{"formula": "orthorhombic Sr3TaN3", "sg": "No. 63", "case": "same cell size and shape as Ca3TaN3", "xc": "SG4", "remark": "doubtful", "mean electronic relative permittivity": 7.922, "long-wavelength refractive index (mean over directions)": 2.815}
{"formula": "rhombohedral HgCd4Se5", "sg": "No. 160", "xc": "PET-MAD-S 1.6 (machine-learned potential)", "bulk modulus [GPa]": 48}
{"formula": "L21 NbFe2Al", "case": "biaxially strained by -1% in the (110) plane", "xc": "HSE", "calculated band gap [eV]": 1.03}
{"formula": "tetragonal OsO4", "sg": "No. 121", "case": "at p = 4 GPa", "xc": "LDA", "lowest optical phonon at the zone centre (negative if imaginary) [cm⁻¹]": 170.7}
{"formula": "K2Na2SiO4", "sg": "C2/m", "xc": "r²SCAN", "volume [Å³/atom]": 13.5}
{"formula": "Ag2GaInO4", "sg": "P-3m1", "xc": "r²SCAN", "remark": "without LO-TO splitting", "highest zone-center phonon frequency [cm-1]": 669}
{"formula": "tetragonal Hf3Ag", "sg": "No. 123", "xc": "GGA-PBEsol", "remark": "doubtful", "mean Fermi velocity [10⁵ m/s]": 2.633}
{"formula": "tetragonal AgCuGa2", "sg": "No. 119", "xc": "GGA-PBEsol", "elastic constant C44 [GPa]": 7.36, "Drude plasma energy (mean over directions) [eV]": 8.688, "Drude plasma energy (in the basal plane) [eV]": 8.869, "Drude plasma energy (along c) [eV]": 8.315, "resistivity times mean free path, ρλ (mean over directions) [10⁻¹⁶ Ω m²]": 7.337, "resistivity times mean free path, ρλ (in the basal plane) [10⁻¹⁶ Ω m²]": 7.238}
{"formula": "Ag", "sg": "Fm-3m", "case": "+0.8% uniaxial strain along [111]", "xc": "SCAN", "volume [Å³/atom]": 17.0, "measured": "unstrained Ag (Fm-3m): volume = 17.05 Å³/atom (293 K, diffraction)"}
{"formula": "tetragonal Al5As4Sb", "sg": "No. 119", "case": "+0.5% [001] uniaxial strain", "xc": "r²SCAN", "remark": "without LO-TO splitting", "highest zone-center phonon frequency [cm-1]": 384}
{"formula": "tetragonal Hf4Si2AsPTe4", "sg": "No. 121", "xc": "LDA", "density of states within about 0.4 eV of the Fermi level [states/eV per atom]": 0.242}
{"formula": "rhombohedral CdZn4SeTe4", "sg": "No. 160", "case": "biaxially strained by +1.2% in the (10-10) plane", "xc": "r²SCAN+D4", "calculated smallest direct gap [eV]": 0.730}